First-principles data

crystal & space group & case & method & remark & top optical phonon [cm-1] & observed \\
\hline
MoHgInF$_6$ & P312 & on the lattice of MoZnInF6 & PET-OMat-S (machine-learned potential) & without LO-TO splitting & 456 & - \\
quartz-type germanium(IV) oxide & - & -1.6% uniaxial strain along [1-100] & DFT (r2SCAN) & without LO-TO splitting & 944 & unstrained GeO2 (P3121): highest zone-centre phonon = 960 cm⁻¹ (Raman) \\
Cs$_2$La$_2$SSe$_3$ & P3m1 & +1.5% biaxial strain in the (0001) plane & DFT (PBEsol) & without LO-TO splitting & 220 & - \\
GaAlPSb & I2$_1$2$_1$2$_1$ & - & DFT (PBEsol) & without LO-TO splitting & 382 & - \\
PbGeSi$_8$ & R3m & - & PET-MAD-S 1.6 (machine-learned potential) & without LO-TO splitting & 497 & - \\
Pb$_3$Zn$_2$Te$_5$ & I-4m2 & on the lattice of Hg3Zn2Te5 & PET-OMat-S (machine-learned potential) & without LO-TO splitting & 207 & - \\
Zr2InN & P63/mmc & -1.5% biaxial strain in the (0001) plane & DFT (r2SCAN) & without LO-TO splitting & 525 & - \\
Li$_2$HgSiSe$_4$ & I-42m & - & rev-vdW-DF2 & without LO-TO splitting & 416 & - \\
Zr$_2$MgIn & I4/mmm & - & DFT (PBEsol) & without LO-TO splitting & 280 & - \\
B$_3$NP$_2$ & Imm2 & - & DFT (PBEsol) & without LO-TO splitting & 972 & - \\
MgBi$_2$ & I4$_1$22 & - & PET-OMAD-S (machine-learned potential) & without LO-TO splitting & 234 & - \\
TiCr$_2$ & Fd-3m & - & MACE-MPA-0 (machine-learned potential) & without LO-TO splitting & 365 & - \\
Cd$_6$ZrO$_8$ & Fm-3m & - & MACE-MPA-0 (machine-learned potential) & without LO-TO splitting & 553 & - \\
sodium tetrathiophosphate (Na$_3$PS$_4$) & Pmn2$_1$ & - & hybrid DFT (HSE06) & without LO-TO splitting & 574 & Na3PS4 (P-421c): highest zone-centre phonon = 570 cm⁻¹ (powder, 100 K, Raman) \\
SiGe7 & P-4m2 & -2% uniaxial strain along [110] & DFT (r2SCAN) & without LO-TO splitting & 404 & - \\
AZTS (Ag$_2$ZnSnS$_4$) & I-4 & at 8 GPa & DFT (PBEsol) & without LO-TO splitting & 379 & - \\
delafossite silver indium oxide & R-3m & +1% uniaxial strain along [11-20] & DFT (r2SCAN) & without LO-TO splitting & 608 & unstrained AgInO2 (3-layer polytype, R-3m): highest zone-centre phonon = 614 cm⁻¹ (powder, Raman) \\
hcp gold & P6$_3$/mmc & - & HISS & without LO-TO splitting & 146 & - \\
CsSn$_4$Bi$_3$ & P4/mmm & - & DFT (r2SCAN) & without LO-TO splitting & 153 & - \\
Cs2HgPbS4 & C2 & - & PET-OMat-S (machine-learned potential) & without LO-TO splitting & 308 & - \\
PbCl4 & C2/c & at 4.5 GPa & r2SCAN+D3(BJ) & without LO-TO splitting & 356 & - \\
rutile magnesium difluoride & P4$_2$/mnm & - & DFT (PBEsol) & without LO-TO splitting & 507 & highest zone-centre phonon = 511.2 cm⁻¹ (rutile, single crystal, 300 K, Raman spectroscopy) \\
YIn$_4$N$_5$ & I-4m2 & - & PET-OMat-S (machine-learned potential) & without LO-TO splitting & 578 & - \\
SnGe & Pmna & +2% uniaxial strain along [010] & HSEsol & without LO-TO splitting & 275 & - \\
W$_4$MoC$_5$ & Amm2 & - & DFT (PBEsol) & without LO-TO splitting & 687 & - \\
ScAgPb & F-43m & - & PET-MAD-S 1.6 (machine-learned potential) & without LO-TO splitting & 188 & - \\
Ba2Cu3AgO4 & C2/m & -1% uniaxial strain along [010] & DFT (PBEsol) & without LO-TO splitting & 619 & - \\
AlB$_4$N$_5$ & Imm2 & - & PET-OMat-S (machine-learned potential) & without LO-TO splitting & 1117 & - \\
TaSi & Pnma & +0.5% uniaxial strain along [001] & hybrid DFT (HSE06) & without LO-TO splitting & 449 & - \\
Mo$_4$Pt$_3$Rh & Cmm2 & - & DFT (PBEsol) & without LO-TO splitting & 240 & - \\
wurtzite magnesium telluride & P6$_3$mc & -0.75% biaxial strain in the (0001) plane & DFT (r2SCAN) & without LO-TO splitting & 270 & - \\
SiGe$_9$ & I-4m2 & -1.6% uniaxial strain along [110] & DFT (LDA) & without LO-TO splitting & 404 & - \\